Computed values

We ran r2SCAN+rVV10 on α-SnSe in Pnma, no. 62 and found that its mean atomic volume is 27.3 Å^3/atom. Experiment gives SnSe (Fm-3m) a volume of 27.27 Å³/atom (diffraction). We ran DFT-r2SCAN on trigonal TiTa₂Si₂C₅ in P3m1, no. 156 and found that its theoretical density is 7.062 g cm⁻³, its avg. NN distance r_NN is 1.978 Å, its cell length a is 3.242 Å, its c-axis lattice parameter is 13.59 Å and its average distance from the Ta site to its 4 nearest neighbors is 2.062 Å. We ran DFT-r2SCAN on monoclinic TlHfS₂Cl in P2₁/m, no. 11 (uniaxial strain ε = +1.5% along [010]) and found that its ΔE vs. the undeformed cell is 1.556 meV per atom and its uniaxial stress σ (positive in tension) is 1.238 GPa. When triclinic TeSe₃O in P1, no. 1 (-2% biaxial strain parallel to (010)) is calculated with r2SCAN50, the calculated band gap E_g is 4.46 eV.